{"formula": "MgYZn2Hg", "sg": "I-4m2", "xc": "MACE-MPA-0 (machine-learned potential)", "cell volume per atom [Å^3/atom]": 21.0}
{"formula": "AlBN2", "sg": "P-4m2", "xc": "DFT-LDA", "cell volume per atom [Å^3/atom]": 7.8}
{"formula": "LaMo2Si2C", "sg": "P4/mmm", "xc": "rVV10", "cell volume per atom [Å^3/atom]": 16.7}
{"formula": "NiSbAs", "sg": "Pmn21", "xc": "HSE06 hybrid DFT", "cell volume per atom [Å^3/atom]": 18.3}
{"formula": "Sr3SiO5", "sg": "I4/mcm", "xc": "GGA-PBEsol", "cell volume per atom [Å^3/atom]": 13.9, "lab value": "Sr3SiO5 (P4/ncc): volume 14.45 Å³/atom (diffraction)"}
{"formula": "YInGa", "sg": "P3m1", "xc": "HSE06 hybrid DFT", "remark": "doubtful: it relaxed to a cell whose proportions differ from the given one's by over 8%", "cell volume per atom [Å^3/atom]": 23.3}
{"formula": "LiInCu4", "sg": "F-43m", "xc": "BEEF-vdW", "cell volume per atom [Å^3/atom]": 14.9}
{"formula": "beta-cristobalite SiO2", "sg": "I-42d", "case": "+1% uniaxial strain along [100]", "xc": "PET-OMat-S+D3(BJ) (machine-learned potential)", "cell volume per atom [Å^3/atom]": 14.9, "lab value": "unstrained SiO2 (P3221): volume 12.56 Å³/atom (298 K, diffraction)"}
{"formula": "ScAlPAs", "sg": "P-4m2", "xc": "DFT-LDA", "cell volume per atom [Å^3/atom]": 23.6}
{"formula": "Ru2Si3", "sg": "I4/mmm", "xc": "SevenNet-l3i5 (machine-learned potential)", "cell volume per atom [Å^3/atom]": 13.0, "lab value": "Ru2Si3 (P-4c2): volume 13.47 Å³/atom (diffraction)"}
{"formula": "Cd2Pb3S3Se2", "sg": "Imm2", "xc": "r2SCAN+rVV10", "cell volume per atom [Å^3/atom]": 32.2}
{"formula": "KNaPb2Br6", "sg": "R3", "xc": "r2SCAN meta-GGA", "cell volume per atom [Å^3/atom]": 36.1}